Cd2Hg2ZnS5 (Imm2, no. 44)
functional: PET-OMat-S (machine-learned potential)
E_form: -0.5 eV atom⁻¹

Al2NP (Pmc21)
functional: PET-MAD-S 1.6 (machine-learned potential)
frequency of the lowest Γ-point optical mode (negative values denote imaginary frequencies): 150.9 1/cm

HfTi3Si2Ge2 (Pm, no. 6), at 6 GPa
functional: vdW-DF-cx
density of states within about 0.2 eV of the Fermi energy: 0.271 states/eV per atom

ZnHgSSe (Pmm2, no. 25), +1.5% biaxial strain in the (001) plane
functional: hybrid DFT (HSE06)
theoretical energy gap: 1.1 eV

wurtzite BeSe (P63mc, no. 186)
functional: GFN1-xTB (tight binding)
volume per atom: 17 Å³ per atom

tetragonal perovskite PbTiO3
functional: DFT-PBEsol
E_form: -2.4 eV atom⁻¹
lab value: formation enthalpy -2.485 eV/atom (distorted CaTiO3 type, 298 K)

Al2SeS (P3m1, no. 156), +0.8% biaxial strain in the (0001) plane
functional: hybrid DFT (HSE06)
theoretical minimum direct band gap: 3.145 eV

rocksalt BP
functional: GFN1-xTB (tight binding)
VRH shear modulus G: 102.9 GPa
Young's modulus E in the Hill approximation: 256.2 GPa
C11: 371.7 GPa
C12: 65.35 GPa
C44: 78.44 GPa
lab value: BP (F-43m): shear modulus 157 GPa (polycrystal, derived from nanoindentation modulus and X-ray bulk modulus), Young's modulus 324 GPa

Ti2SSe3, 2D sheet, +1.5% uniaxial strain in its plane, at right angles to a shortest lattice vector
functional: DFT (LDA)
workfunction: 5.6 eV

Cu2CN2 (I4/mmm, no. 139), -0.75% biaxial strain in the (100) plane
functional: WC
volume per atom: 12 Å³ per atom

Al3P2As (Imm2)
functional: RPBE
theoretical energy gap: 1.6 eV

WReS6 (P4/mmm)
functional: DFT-PBEsol
a: 4.623 Å
lattice constant c: 9.215 Å
D_calc: 4.742 g/cm3
average distance from each atom to its closest neighbor: 2.306 Å

AgAl3 (C2/m, no. 12), started as P-1
functional: PBE+D3(BJ)
remark: doubtful: it includes the strain energy of another functional's geometry
E_form: 0.0 eV atom⁻¹

YSc2In2N5 (R3m, no. 160)
functional: DFT (r2SCAN)
electron effective mass: 0.42 m₀

GaN, +1.6% biaxial strain in the (10-10) plane
functional: PET-OMAD-S+D3(BJ) (machine-learned potential)
volume per atom: 11 Å³ per atom
lab value: unstrained GaN (P63mc): volume 11.52 Å³/atom (diffraction)

CdP4 (P21/c, no. 14), +2.25% uniaxial strain along [001]
functional: DFT-PBEsol
a: 5.189 Å
cell parameter along the b axis: 5.092 Å
lattice constant c: 7.772 Å
D_calc: 3.875 g/cm3
average distance from each atom to its closest neighbor: 2.275 Å
minimum first-shell distance around P: 2.188 Å
lab value: CdP4 (P21/c): a = 5.27, b = 5.19, c = 7.66 Å (X-ray diffraction, on the paper's own axes); unstrained CdP4 (monoclinic, P21/c): density 3.9 g/cm³

Pt2Pd2GeSi3 (Pm)
functional: DFT (LDA)
remark: doubtful: it includes the strain energy of another functional's geometry
E_form: -0.6 eV atom⁻¹

Pd3Ag2Cu7 (P-4m2)
functional: DFT-PBEsol
remark: doubtful
density of states within about 0.4 eV of the Fermi energy: 0.349 states/eV per atom

Co4NiGe (P-6m2, no. 187), at 2.5 GPa
functional: DFT-PBEsol
magnetization M: 0.9 μB per atom

HgZn4S5 (R3m, no. 160), -0.5% uniaxial strain along [1-100]
functional: DFT-PBEsol
theoretical minimum direct band gap: 0.842 eV

InGaN2 (P3m1, no. 156), -1% biaxial strain in the (0001) plane
functional: GFN1-xTB (tight binding)
remark: without LO-TO splitting
highest-frequency Γ mode without LO–TO splitting: 471 1/cm

HfSn2S5Se, 2D sheet
functional: SCAN
remark: doubtful
EA: 5.6 eV

WMoSe4, sheet, on the lattice of WMoS4
functional: rSCAN
ionization energy: 5.3 eV

Cs2NaGaF6 (Fm-3m, no. 225)
functional: DFT-PBEsol
theoretical minimum direct band gap: 6.109 eV

YCo2Ge2 (I4/mmm, no. 139)
functional: MS2
theoretical energy gap: 0.0 eV

RbO (P-62m, no. 189)
functional: DFT (r2SCAN)
a: 7.380 Å
lattice constant c: 5.350 Å
D_calc: 4.006 g/cm3
average distance from each atom to its closest neighbor: 2.156 Å
shortest interatomic distance involving Rb: 2.740 Å
lab value: RbO (Immm): density 3.8 g/cm³

Cd2SeTe (R-3m, no. 166)
functional: BLYP
density of states within about 0.2 eV of the Fermi energy: 0.346 states/eV per atom
average Fermi velocity: 3.870 10⁵ m/s

ScInN2 (C2/m, no. 12), +1.6% biaxial strain in the (001) plane, other dimensions held
functional: PET-OMAD-S (machine-learned potential)
strain energy Es: 8.256 meV atom⁻¹
average of the two in-plane principal stresses (tension taken as positive): 6.764 GPa

zinc-blende BeS (F-43m), -2% uniaxial strain along [001]
functional: DFT-PBE
directionally averaged hole effective mass (harmonic mean): 0.458 m₀
strain energy Es: 2.228 meV atom⁻¹
uniaxial stress σ (positive in tension): -2.403 GPa

SnSi5 (Imm2)
functional: GFN1-xTB (tight binding)
remark: without LO-TO splitting
highest-frequency Γ mode without LO–TO splitting: 479 1/cm

HfZrO4 (Pc, no. 7), -0.5% biaxial strain in the (001) plane
functional: DFT-PBEsol
directionally averaged hole effective mass (harmonic mean): 1.868 m₀
strain energy Es: 0.839 meV atom⁻¹
average of the two in-plane principal stresses (tension taken as positive): -2.090 GPa

CoCu5Sn6 (P-3m1, no. 164), +2% uniaxial strain along [1-100]
functional: DFT-PBEsol
volume per atom: 18 Å³ per atom